Computed values

Crystal, Space group, System, Method, Computed Eg [eV], lab value
ordered Ga₀.₇₅Al₀.₂₅P, "P3m1, No. 156", -, GW (G0W0@PBE), 2.11, -
NaYSe₂, "R-3m, No. 166", -, GW (G0W0@PBE), 3.05, -
delafossite CuGaO₂, "R-3m, No. 166", -, GLLB-SC, 2.09, "band gap = 2.55 eV (powder, optical absorption)"
rock-salt SrSe, Fm-3m, "+1.5% uniaxial strain along [001], other dimensions held", GW (G0W0@PBEsol), 3.46, "unstrained SrSe (NaCl structure, Fm-3m): band gap = 3.81 eV (2 K, indirect, X-Gamma)"
Ti2GaC MAX phase, P63/mmc, on the lattice of Ti2AlC, DFT (PBE), 0.00, -
ordered Sc₀.₅Ga₀.₅N, "P3m1, No. 156", -, hybrid DFT (HSE06), 3.61, -
wurtzite GaN, P63mc, -3% uniaxial strain along [0001], AM05, 1.98, "unstrained GaN (2H, P63mc): band gap = 3.39 eV (300 K)"
ordered Ta₀.₅Nb₀.₅C, "R-3m, No. 166", -, DFT (PBEsol), 0.00, -
MgGeN2, R3m, -0.75% biaxial strain in the (0001) plane, r²SCAN+rVV10, 0.68, "MgGeN2 (Pna21): band gap = 4.28 eV (film, optical transmittance)"
Nb₃Al, "Immm, No. 71", fixed Mo₃Al cell, DFT (r2SCAN), 0.00, "unstrained Nb3Al (Pm-3n): band gap = 0 eV (a metal, no gap)"
half-Heusler YNiSb, -, -, GW (G0W0@PBE), 0.88, -
AuCuIn₂, "P-3m1, No. 164", -, RPBE, 0.00, -
chalcopyrite-type NaPN₂, -, +3% equibiaxial strain in (001), DFT (PBEsol), 4.43, -
TaSiC₂, "P-4m2, No. 115", -, vdW-DF-cx, 0.00, -
NaZnAs, "P4/nmm, No. 129", -, HSE06@PBE, 1.23, -
ordered Sn₀.₇₅Si₀.₂₅O₂, "Immm, No. 71", -, DFT (PBE), 1.12, -
GaAlN2, P3m1, +3% biaxial strain in the (0001) plane, HSE06@PBE, 3.73, -
ZnSiN2, R3m, -3% biaxial strain in the (0001) plane, DFT (PBEsol), 0.81, -
CdCN₂, "R-3m, No. 166", -, HSE06@PBE, 3.54, -
KTaO₃, "Pm-3m, No. 221", -2.4% equibiaxial strain in (001), TPSS, 2.37, unstrained KTaO3 (Pm-3m): band gap = 3.4 eV
antifluorite K₂O, -, -, DFT (PBE), 1.73, -
zinc-blende BP, -, 2 GPa, hybrid DFT (HSE06), 2.05, "BP (zinc blende, F-43m) at ambient pressure: band gap = 2.0 eV"
CdZn₂SSe₂, "I-4m2, No. 119", fixed MgZn₂SSe₂ cell, DFT (PBEsol), 1.11, -
fcc La, Fm-3m, -2% biaxial strain in the (001) plane, DFT (PBE), 0.00, "unstrained La (fcc, Fm-3m): band gap = 0 eV (a metal, no gap)"